Computed values

GeSb₂S₄ (R3m), constrained to the GeSb₂Se₄ lattice; rVV10; mean distance to the nearest neighbour: 2.738 Å; mean distance from the S site to its first shell of neighbours: 2.817 Å
Mn3CoPdNi (P4mm); GGA-PBE; density of states within about 0.2 eV of the Fermi level: 0.483 states/eV per atom; spin polarisation near the Fermi level: 10.23 %; largest spin moment on one atom: 3.731 μB
Sn₅Si₇ (P3m1); GGA-PBEsol; volume: 25.6 Å³/atom
AgCuAl₂ (Pmm2), +3% [001] uniaxial strain; MACE-MPA-0 (machine-learned potential); volume: 15.3 Å³/atom
TiBr₂, 2D sheet; DFT-LDA; ionization energy: 4.51 eV
karrooite (MgTi2O5) (Cmcm); PET-OMAD-S (machine-learned potential); volume: 11.3 Å³/atom; vs measured: volume = 11.37 Å³/atom (diffraction)
YSc4N5 (R-3m), -1.6% biaxial strain in the (10-10) plane; PET-MAD-S 1.6 (machine-learned potential); energy relative to the unstrained cell: 8.640 meV/atom; mean in-plane stress, positive in tension: -7.504 GPa
SnSiO₄ (Cmmm), (001) in-plane biaxial strain of +2.4%; GGA-PBE (remark: without LO-TO splitting); highest zone-center phonon frequency: 762 cm-1
LiLaVAs2 (Pmmm), spins ferromagnetic; WC (remark: doubtful: it includes the strain energy of another functional's geometry); formation energy: -0.70 eV/atom
HfWMoC₂ (R3m); PET-OMat-S (machine-learned potential); formation energy: -0.27 eV/atom
VTa₂NbC₄ (Pmm2); PET-OMAD-S (machine-learned potential); shear modulus (Hill average): 159.1 GPa; Young's modulus (Hill average): 403.6 GPa; Poisson's ratio (Hill average): 0.269; longitudinal speed of sound in a polycrystal: 6.777 km/s; transverse speed of sound in a polycrystal: 3.811 km/s; elastic Debye temperature: 576.6 K
rock-salt ZnO (Fm3̄m); MACE-MPA-0+D3(BJ) (machine-learned potential); energy relative to the wurtzite structure: 90.47 meV/atom
Hf₃TiO₈ (Amm2); DFT-LDA; formation energy: -3.80 eV/atom
Ge₃C₅ (P4̄3m); GGA-PBEsol; elastic constant C44: 220.9 GPa
Mg3ZnO4 (Cmmm), -2.4% uniaxial strain along [010]; GW (G0W0 from PBE); calculated band gap: 5.31 eV
MgCd₃Zn₂S₆ (P3m1), +0.75% [11̄00] uniaxial strain; GGA-PBE; mean transverse strain: -0.250 %
LiBi (P4/mmm); optB88-vdW; volume: 24.4 Å³/atom
Pb₂Sn₂I₇Br, 2D sheet, +4% in-plane biaxial strain; r²SCAN; energy relative to the unstrained cell: 11.50 meV/atom; mean in-plane stress, positive in tension: 0.715 N/m
β-Nb₂N, (0001) in-plane biaxial strain of -2.4%; GGA-PBEsol; volume: 12.8 Å³/atom
Er2Mn2Rh3C4 (Fmmm); GGA-PBE; formation energy: -0.23 eV/atom
Ni₃Au (R3̄m), shear strain of +2.25% between the [11̄00] and [112̄0] directions; GGA-PBEsol; mean distance to the nearest neighbour: 2.463 Å; shortest distance from Ni to its first shell of neighbours: 2.413 Å; longest distance from Ni to its first shell of neighbours: 2.713 Å
In₃GaSe₄ (P3m1), -1% [112̄0] uniaxial strain; PBE+D3(BJ); volume: 28.1 Å³/atom
TaSnS₂ (P6₃/mmc), (0001) in-plane biaxial strain of +2%; PET-MAD-S 1.6 (machine-learned potential); volume: 21.9 Å³/atom; vs measured: unstrained TaSnS2 (P63/mmc): volume = 20.49 Å³/atom (diffraction)
Ga₂AlPAs₂ (Imm2), (001) in-plane biaxial strain of +0.5%; mBJ; mean electron effective mass: 0.13 m_e
Al2PAs (R3m), +3.6% biaxial strain in the (0001) plane, other dimensions held; GW (G0W0 from PBE); calculated band gap: 2.07 eV
ScInN₂ (R3̄m), (0001) in-plane biaxial strain of -2.4%; GGA-PBEsol; strain normal to the (0001) plane: 1.381 %
MgBrI (P3m1), -0.8% uniaxial strain along [11-20]; PBE+D3(BJ); energy relative to the unstrained cell: 0.325 meV/atom; uniaxial stress, positive in tension: -0.405 GPa
CaScFe₄ (F4̄3m); GGA-PBEsol; density of states within about 0.2 eV of the Fermi level: 0.858 states/eV per atom; spin polarisation near the Fermi level: -20.70 %; largest spin moment on one atom: 1.593 μB
FeTi2S4 (C2/m), +3% biaxial strain in the (001) plane; GGA-PBEsol (remark: doubtful); energy relative to the unstrained cell: 19.08 meV/atom
Cs₂SnBr₃I₃ (Fmm2); GGA-PBE; volume: 44.5 Å³/atom
KBiZr₂O₆ (C2/m); r²SCAN; volume: 18.3 Å³/atom
SrCaCr2F10 (I4/mmm); PBE+U; largest spin moment on one atom: 2.930 μB